First-principles data

Measurements on AgF (Fm-3m) find a formation enthalpy of -202.9 kJ/mol, or -1.051 eV/atom (298 K). With r²SCAN0, we obtain for rock-salt AgF (space group Fm-3m) a ΔH_f of -1.25 eV per atom.

With LAK, we obtain for ScAg2 (space group I4/mmm) a ΔH_f of -0.13 eV per atom.

Calculations on double perovskite Ba2CoWO6 with r²SCANh yield a ΔH_f of -2.67 eV per atom.

With RPBE, we obtain for skutterudite CoAs3 (space group Im-3) a ΔH_f of -0.21 eV per atom.

Calculations on BaTi5O11 (space group P21/c) with RPBE yield a ΔH_f of -2.91 eV per atom.

With RPA, we obtain for Heusler alloy Ru2TiGe (on the r2SCAN structure) (remark: from hcp Ti) a ΔH_f of -0.74 eV per atom.

Calculations on CsMnBr3 (space group P63/mmc) with PBEsol yield a ΔH_f of -1.19 eV per atom.

Experiment gives BaC2 (I4/mmm) a formation enthalpy of -0.256 eV/atom (298 K). Calculations on tetragonal BaC2 with MACE-MPA-0 (a learned potential that was trained on PBE), at its own relaxed structure and not DFT's yield a ΔH_f of 0.10 eV per atom.

With HSE06, we obtain for stibiocolumbite (NbSbO4) a ΔH_f of -2.15 eV per atom.

When CdSe (P63mc) is measured, the formation enthalpy is -143 kJ/mol (298 K, experimental value quoted from handbooks). Calculations on zinc-blende CdSe (space group F-43m) with HSEsol yield a ΔH_f of -0.73 eV per atom.

With B3LYP, we obtain for Th2Se5 (space group Pbcn) a ΔH_f of -1.71 eV per atom.

Experimentally, K2O2 (Cmce) has a formation enthalpy of -494.1 kJ/mol (298.15 K). Calculations on K2O2 (space group Cmce) with vdW-DF2 yield a ΔH_f of -1.36 eV per atom.

Calculations on CuHg(SeO3)2 (space group P21/c) with HSE06 yield a ΔH_f of -0.69 eV per atom.

Experiment gives Na2Te (Fm-3m) a formation enthalpy of -84 kcal/mol (298 K). With revPBE, we obtain for antifluorite Na2Te a ΔH_f of -0.95 eV per atom.

Calculations on LaCoGe3 (space group I4mm) with LDA yield a ΔH_f of -0.70 eV per atom.

As measured, UO2 (Fm-3m) has a formation enthalpy of -1084 kJ/mol, or -3.745 eV/atom (CaF2 type, 298 K). With HSEsol, we obtain for fluorite UO2 a ΔH_f of -3.78 eV per atom.